First-principles data

When ZnCu2GeSe2S2 (alloy, I-4) is measured, the band gap is 1.69 eV (film, external quantum efficiency edge). With r²SCANh, we obtain for orthorhombic ZnCu2GeSe2S2 in Pmn21 a calculated minimum direct band gap of 1.36 eV, a calculated Eg^SOC of 1.35 eV, a mass density of 5.03 g cm⁻³ and an energy above the convex hull of competing phases of 0 meV atom⁻¹.
With HSE06, we obtain for monoclinic BiTl2SbTe4 in P2/m a calculated minimum direct band gap of 0.46 eV.